Simulation summary

Ag2CaO2 in C2/c, #15 was studied in MACE-MPA-0 (machine-learned potential) (remark: without LO-TO splitting), where its highest zone-center phonon frequency equals 494 cm⁻¹.

AlB3N3P in Pmm2, #25 was studied in PBE+D3(BJ), where its lowest optical phonon at the zone centre (negative if imaginary) equals 53.39 cm⁻¹, its mean electronic relative permittivity equals 6.715 and its long-wavelength refractive index (mean over directions) equals 2.591.

IrPtGe2 in Pmc2_1, #26 was studied in PBE, where its longest distance from Ge to its first shell of neighbours equals 3.021 Å.

Within r²SCAN, Zn2As2O7 in C2/m (+1% uniaxial strain along [010]) is found to have a lattice constant a of 6.629 Å, a lattice constant b of 8.567 Å, a lattice constant c of 4.788 Å, a density of 4.949 g/cm³, a mean distance to the nearest neighbour of 1.752 Å and a shortest distance from O to its first shell of neighbours of 1.685 Å.

Within PBEsol, 4H-zinc sulphide in P6_3mc, #186 ((0001) in-plane biaxial strain of -0.8%) is found to have a static dielectric constant of 8.8. Experimentally, unstrained ZnS (sphalerite, F-43m) has a static permittivity of 8.3 (mineral).

Within PBEsol, Ti2NbVN4 in R3m, #160 ((10-10) in-plane biaxial strain of -3%) is found to have a strain normal to the (10-10) plane of 2.623 %.

Within PBEsol, Hf3CN2 in P2/m (+3% biaxial strain in the (100) plane, other dimensions held) is found to have a density of states within about 0.4 eV of the Fermi level of 0.268 states/eV per atom, an energy relative to the unstrained cell of 40.90 meV/atom and a mean in-plane stress, positive in tension of 17.64 GPa.

manganese aluminum oxide spinel in Fd-3m, #227 was studied in PBEsol (remark: not the ground state), where its formation energy equals -2.64 eV per atom. Experimentally, it has a formation enthalpy of -2100 kJ/mol (298 K, thermochemical tables).

Ta5N6 in P6_3/mcm, #193 (uniaxial strain ∥ [11-20]: +0.5%) was studied in PBE, where its energy relative to the unstrained cell equals 0.351 meV/atom and its uniaxial stress, positive in tension equals 2.154 GPa.

Al5ZnO8 in F-43m, #216 was studied in MACE-MPA-0 (machine-learned potential) (remark: without LO-TO splitting), where its highest zone-center phonon frequency equals 730 cm⁻¹.

Within LDA, Ga4Te2SeS in P3m1, #156 ((0001) in-plane biaxial strain of +2.4%) is found to have an energy relative to the unstrained cell of 8.799 meV/atom and a mean in-plane stress, positive in tension of 2.220 GPa.

In6GaAlP8 in Pm, #6 was studied in LDA (remark: doubtful: it includes the strain energy of another functional's geometry), where its formation energy equals -0.27 eV per atom.

lead(II) sulfide in Cmcm, #63 was studied in LDA, where its volume equals 24.1 Å³ per atom. When PbS (Fm-3m) is measured, the volume is 26.15 Å³/atom (diffraction).

Within mBJ, LMP in I-4, #82 is found to have a net magnetic moment of 0.71 μB per atom.

CdSnO3 in R32 was studied in PBEsol, where its lowest optical phonon at the zone centre (negative if imaginary) equals 80.09 cm⁻¹.

Within PBEsol, hafnium orthosilicate in Fmmm, #69 is found to have a formation energy of -3.06 eV per atom. In the lab, HfSiO4 (hafnon (zircon structure), I41/amd) shows a formation enthalpy of -2050.6 kJ/mol (298 K, drop solution calorimetry).

Within RPBE, tausonite (STO) is found to have a bulk modulus of 151 GPa. In the lab, it shows a bulk modulus of 173.3 GPa (cubic perovskite).

Within PBEsol, RuNbO4 in Cmmm, #65 is found to have a volume of 11.0 Å³ per atom.

berthierite (FeSb2S4) ((001) in-plane biaxial strain of +2.4%) was studied in r²SCAN, where its volume equals 20.9 Å³ per atom. As measured, unstrained FeSb2S4 (Pnma) has a volume of 21.77 Å³/atom (diffraction).

Within PET-OMat-S (machine-learned potential), LiCa4GaAs4 in Cm (+1.6% uniaxial strain along [001]) (remark: without LO-TO splitting) is found to have a highest zone-center phonon frequency of 456 cm⁻¹.

Within r²SCAN, Cs3FeCo2F9 in P6_3/mmc, #194 is found to have a largest spin moment on one atom of 3.750 μB.

Li3Bi in P63/mmc (+1.6% uniaxial strain along [11-20]) was studied in vdW-DF-C09 (remark: without LO-TO splitting), where its highest zone-center phonon frequency equals 409 cm⁻¹.

Within mBJ, YGa2N3 in C2/c, #15 (at the lattice parameters of YSc2N3) is found to have a calculated smallest direct gap of 1.894 eV.

Co2Fe3 in C2/m, #12 was studied in PBE, where its density of states at the Fermi level equals 0.741 states/eV per atom, its spin polarisation near the Fermi level equals -60.89 % and its largest spin moment on one atom equals 2.580 μB.